Simulation summary

When ThCr2Si2-type Ni₂KSe₂ is calculated with DFT-r2SCAN, the magnetization M is 0.5 μ_B/atom.
When beta-Zr₂N₂S is calculated with DFT-r2SCAN, the magnetization M is 0.0 μ_B/atom.
We ran DFT-r2SCAN on the Ni-Ga-Sn compound NiGaSn (Pnma) and found that its magnetization M is 0.0 μ_B/atom.
When RbSbTe₂ (R-3m) is calculated with r2SCAN+rVV10, the magnetization M is 0.0 μ_B/atom.
When the Y-Co compound Y₁₃Co₂ (C2/m) is calculated with DFT-r2SCAN, the magnetization M is 0.0 μ_B/atom.
When the barium arsenide Ba₃As₁₄ (P2₁/c) is calculated with DFT-r2SCAN, the magnetization M is 0.0 μ_B/atom.
When RbNaPbO3 (C2/c) is calculated with r2SCAN+rVV10, the magnetization M is 0.0 μ_B/atom.
We ran r2SCAN+rVV10 on Ga₂CaTe₂S₂ (R-3m) and found that its magnetization M is 0.0 μ_B/atom.
We ran DFT-r2SCAN on LuFe2 (P63/mmc) and found that its magnetization M is 1.3 μ_B/atom. In experiments on LuFe2 (Fd-3m), the saturation moment per atom is 1 μB (upper end of the range 2.85-3.00 quoted from two earlier measurements).
When the copper scandium selenide Cu₃ScSe₃ (R-3) is calculated with DFT-r2SCAN, the magnetization M is 0.0 μ_B/atom.
When ilmenite-type MnCoO₃ is calculated with DFT-r2SCAN, the magnetization M is 0.0 μ_B/atom. As measured, it has a saturation moment per atom of 0.144 μB (ilmenite, extrapolated to 0 K and infinite field).
When Ti4CuO2 (Cmcm) is calculated with DFT-r2SCAN, the magnetization M is 0.0 μ_B/atom.
We ran r2SCAN+rVV10 on Th₃B₂C₃ (Cmmm) and found that its magnetization M is 0.0 μ_B/atom.
We ran DFT-r2SCAN on fluorite-type Ga₂Pt and found that its magnetization M is 0.0 μ_B/atom.
We ran r2SCAN+U on Ruddlesden–Popper V₂Sr₃O₇ (I4/mmm) (remark: the magnetic order is undecided) and found that its magnetization M is 0.0 μ_B/atom.
When NaTiSe2 (R-3m) is calculated with DFT-r2SCAN (remark: the magnetic order is undecided), the magnetization M is 0.0 μ_B/atom.